DFT results

Task: estimate the r2SCAN meta-GGA result for YSc3(BO3)4 (P-1) (remark: without LO-TO splitting).
Answer: ω<sub>max</sub>(Γ) 1344 1/cm

Task: estimate the r2SCAN meta-GGA result for AgAl5S8 (F-43m) (remark: without LO-TO splitting).
Answer: ω<sub>max</sub>(Γ) 471 1/cm

Q: What does r²SCAN+rVV10 give for rock salt KBr (Fm-3m, no. 225) (remark: without LO-TO splitting)?
A: The ω<sub>max</sub>(Γ) is 125 1/cm.
When KBr (Fm-3m) is measured, the highest zone-centre phonon is 115 cm⁻¹ (film, far-infrared transmission).

Q: What does r2SCAN meta-GGA give for EuTiO<sub>3</sub>Cl (C2/m, no. 12) (remark: without LO-TO splitting)?
A: The ω<sub>max</sub>(Γ) is 732 1/cm.